Calculated properties

Calculations on wolframite InNbO4 with DFT (r2SCAN) yield a volume per atom of 12 A^3/atom. When it is measured, the volume is 11.96 Å³/atom (diffraction).
With MACE-MPA-0 (machine-learned potential), we obtain for Ba9Bi2AsO3 [P-3m1] a volume per atom of 34 A^3/atom.
With EAM (force field), we obtain for mu-Ta7Fe6 a volume per atom of 14 A^3/atom.
Calculations on MgTe [F-43m] with DFT (PBEsol) yield a volume per atom of 33 A^3/atom. In experiments on MgTe (P63mc), the volume is 33.00 Å³/atom (diffraction).
Calculations on Sc3MnCu2Pb3 [Amm2] with DFT (PBEsol) yield a volume per atom of 20 A^3/atom.
With DFT (r2SCAN), we obtain for HfNiSi2 [P2_1/m] a volume per atom of 14 A^3/atom.
With DFT (PBEsol), we obtain for Rb3AuBr2 [Immm] a volume per atom of 40 A^3/atom.
Calculations on BaCaZn [I4mm] with DFT (r2SCAN) yield a volume per atom of 36 A^3/atom.
Calculations on TiNbAl3Pt3 [Pmm2] with BEEF-vdW yield a volume per atom of 16 A^3/atom.
Calculations on FrK2NbO4 [I-42m] with DFT (r2SCAN) yield a volume per atom of 22 A^3/atom.
Calculations on Ba2AuN [R-3m] with DFT (r2SCAN) yield a volume per atom of 28 A^3/atom.
With DFT (PBEsol), we obtain for AgCu9 [Pmmm] a volume per atom of 12 A^3/atom.
With PET-OMat-S (machine-learned potential), we obtain for RuNi4 [Immm] a volume per atom of 11 A^3/atom.
With SevenNet-l3i5 (machine-learned potential), we obtain for ordered Co2HfSi0.5Ge1.5 [Amm2] a volume per atom of 14 A^3/atom.
Calculations on AlIn2B3P3Sb3 [P31m] with PBEsol+D3(BJ) yield a volume per atom of 20 A^3/atom.
Calculations on ScCuB [Cmcm] with r2SCAN+D3(BJ)-ATM yield a volume per atom of 12 A^3/atom.
Calculations on GaAl2B2P5 [Imm2] with DFT (PBEsol) yield a volume per atom of 16 A^3/atom.
Calculations on ordered LaSb2O4Br0.5Cl0.5 [I4/mmm] with hybrid DFT (HSE06) yield a volume per atom of 17 A^3/atom.
With DFT (r2SCAN), we obtain for Cs2AgBiI2Br4 [I4/mmm] a volume per atom of 39 A^3/atom.
With DFT (r2SCAN), we obtain for NbSiC2 [Pmn2_1] a volume per atom of 12 A^3/atom.
Calculations on Fe2NiTe2 [Ibam] with r2SCAN+rVV10 yield a volume per atom of 20 A^3/atom.
Calculations on ordered In0.25Al0.75P0.25Sb0.75 [Pm] with hybrid DFT (HSE06) yield a volume per atom of 28 A^3/atom.
Calculations on KCoCl3 [P63/mmc] with DFT (PBEsol) yield a volume per atom of 23 A^3/atom.
With PET-OMAD-S (machine-learned potential), we obtain for Hf3IrAu2Al3 [P-62m] a volume per atom of 18 A^3/atom.